Calculated properties

According to PET-OMat-S (machine-learned potential), NiCo4 [I4/mmm] has a shear modulus (Hill average) of 96.38 GPa, a Young's modulus (Hill average) of 243.1 GPa, an elastic constant C11 of 335.8 GPa, an elastic constant C12 of 46.60 GPa, an elastic constant C13 of 130.3 GPa and an elastic constant C33 of 240.9 GPa.

According to DFT (PBEsol), AuCd2AlTe4 [I-42m] has a hole mass (harmonic mean over directions) of 0.122 m_e, a shear modulus (Hill average) of 16.59 GPa, a Young's modulus (Hill average) of 44.67 GPa, an elastic constant C11 of 62.12 GPa and an elastic constant C12 of 41.30 GPa.

In experiments on Sr2TiO4 (I4/mmm), the band gap is 3.33 eV (Ruddlesden-Popper n=1 layered perovskite, tetragonal, powder, UV-Vis diffuse reflectance). According to SOGGA11, K2NiF4-type Sr2TiO4 has a calculated band gap of 2.0 eV.

According to DFT-LDA, Pb4Cd2O4BrCl3 [P1] ((010)-plane biaxial strain: -0.75%) has an electron effective mass of 0.44 electron masses.

At the DFT (r2SCAN) level, ZnMn2CrO6 [R3] ((0001)-plane biaxial strain: +0.75%) shows a lattice constant a of 5.026 Å, a lattice constant c of 13.46 Å, a density of 5.470 g/cm³, a mean distance to the nearest neighbour of 1.944 Å, a shortest distance from Mn to its first shell of neighbours of 1.926 Å and a longest distance from Mn to its first shell of neighbours of 2.030 Å.

At the DFT (PBEsol) level, CoNiSi [P6_3/mmc] (in the CoPdSi lattice) shows a magnetic moment of 0.0 μB per atom.

According to hybrid DFT (HSE06), Al8N2P4SbAs [Fmm2] (uniaxial strain ∥ [001]: +3%) has a calculated smallest direct gap of 0.691 eV.

At the rMS-RPBEl level, Rh5Fe [P4/mmm] (pressure: 10 GPa) (remark: not the ground state) shows a density of states within about 0.2 eV of the Fermi level of 1.115 states/eV per atom, a spin polarisation near the Fermi level of 3.08 % and a largest spin moment on one atom of 2.619 μB.

At the PET-MAD-S 1.6 (machine-learned potential) level, Sn3Sb2Se6 [P-31m] (remark: without LO-TO splitting) shows a highest zone-center phonon of 179 cm⁻¹.

According to OFR2, PbCdSe2 [C2/m] (remark: doubtful: it includes the strain energy of another functional's geometry) has a formation energy of -0.6 eV per atom.

At the DFT (r2SCAN) level, Cr2Ru [Fd-3m] shows a lattice constant a of 6.606 Å, a density of 9.447 g/cm³ and a mean distance to the nearest neighbour of 2.470 Å.

At the DFT-LDA level, Mo3VSe8 [P-6m2] shows a magnetic moment of 0.0 μB per atom.